1. BaP3 (space group C2/m): r2SCAN+rVV10 mass density 3.89 g/cm³, energy relative to competing phases -41 meV per atom, crystal binding energy relative to isolated atoms 4.07 eV atom⁻¹
2. Sr₃CaSi₄O₁₂ (space group C2): r2SCAN shear modulus G 36 GPa, tensile modulus 96 GPa
3. MnCoCuGe2 (space group Pmma): PBEsol largest atomic magnetic moment 1.67 Bohr magnetons, saturation magnetic polarisation J_s 0.00 T, abs(P(E_F)) 0.00 %, energy of the lowest non-ferromagnetic order relative to the ferromagnetic state -42 meV per magnetic atom
4. LiTa3O8 (space group C2/c): r2SCAN heat of formation -3.04 eV atom⁻¹
5. wolframite-type ScNbO₄: r2SCAN shear modulus G 69 GPa, tensile modulus 184 GPa
6. perovskite LaYO₃: HSE06 calculated minimum vertical gap between the valence and conduction bands 6.33 eV
7. AuGa(2 1 0) surface (space group Pnma): PBEsol specific surface energy 0.93 J/m2
8. Ca3PCl3 (space group Pm-3m): HSE06 calculated band gap 2.78 eV
9. γ-Ni₂SiO₄: r2SCAN+U mass density 5.32 g/cm³, energy relative to competing phases -7 meV per atom; vs measured: density = 5.35 g/cm³ (spinel)
10. SrV₄O₉ (space group P4/n): HSE06 magnetization M 0.00 μ_B/atom
11. WGe₂ (space group I4/mmm): r2SCAN heat of formation 0.13 eV atom⁻¹
12. La₄Ir₆O₁₉ (space group I23): r2SCAN mass density 8.98 g/cm³, energy relative to competing phases 19 meV per atom, crystal binding energy relative to isolated atoms 5.78 eV atom⁻¹
13. In₂VTe₄ (space group P3̄m1): r2SCAN+rVV10 incompressibility 29 GPa
14. Zn5SeS4 (space group P3m1): r2SCAN shear modulus G 34 GPa, tensile modulus 88 GPa
15. CuAlTe2 (space group I-42d): derived from G₀W₀@HSE06 G₀W₀ quasiparticle gap opening relative to HSE06 0.19 eV
16. CuBSeS (space group I2₁2₁2₁): AFQMC on the volume (with the RPA's size correction) V_AFQMC 15.36 Å3/atom, auxiliary-field quantum Monte Carlo correction to the volume -0.3 %, auxiliary-field QMC bulk modulus B 102.6 GPa
17. SrPd5 (space group P6/mmm): r2SCAN+rVV10 heat of formation -0.36 eV atom⁻¹
18. Au₄In₃Sn₂Sb (space group P3m1): PBEsol magnetization M 0.00 μ_B/atom
19. La₁₂Co₆Pb (space group Im3̄): r2SCAN magnetization M 0.03 μ_B/atom
20. Ba₃NiO₄ (space group R3̄): r2SCAN+U heat of formation -2.40 eV atom⁻¹
21. PdSe (space group P4₂/mbc): r2SCAN incompressibility 104 GPa
22. βII-Li₂FeSiO₄: r2SCAN heat of formation -2.37 eV atom⁻¹
23. LaIn₂Bi₂ (space group Cmcm): HSE06 with spin-orbit coupling HSE06 energy gap without minus with spin-orbit interaction 0.00 eV
24. Y₃Zn₂Ga₉ (space group Immm): r2SCAN heat of formation -0.50 eV atom⁻¹
25. Ca2BiF (space group P21/c): G₀W₀@HSE06 min. E_g^dir (G0W0, HSE06 start) 1.96 eV, minimum direct gap minus fundamental gap (G0W0 on HSE06) 0.00 eV
26. DyThNi₄(1 0 0) surface (space group F4̄3m), without spin polarization: r2SCAN specific surface energy 1.25 J/m2
27. ZrTiC (space group Imma): r2SCAN mass density 5.43 g/cm³, energy relative to competing phases 34 meV per atom, crystal binding energy relative to isolated atoms 6.71 eV atom⁻¹, density of states at the Fermi level 0.34 per eV per atom
28. Fe₁₅Ir (space group Pm3̄m): r2SCAN heat of formation -0.05 eV atom⁻¹
29. perovskite NdScO₃: r2SCAN mean atomic volume 13.0 Å3/atom; vs measured: volume = 12.91 Å³/atom (diffraction)
30. minyulite (KAl₂(PO₄)₂F·4H₂O): r2SCAN+rVV10 heat of formation -2.11 eV atom⁻¹
31. V₄GaSnC₂ (space group P6̄m2): r2SCAN (remark: the magnetic order is undecided) largest atomic magnetic moment 0.27 Bohr magnetons, saturation magnetic polarisation J_s 0.00 T, abs(P(E_F)) 0.00 %, energy of the lowest non-ferromagnetic order relative to the ferromagnetic state -1 meV per magnetic atom
32. Sm₃GaO₆ (space group Cmc2₁): G₀W₀@HSE06 (remark: 4f levels left out) min. E_g^dir (G0W0, HSE06 start) 6.43 eV, minimum direct gap minus fundamental gap (G0W0 on HSE06) 0.18 eV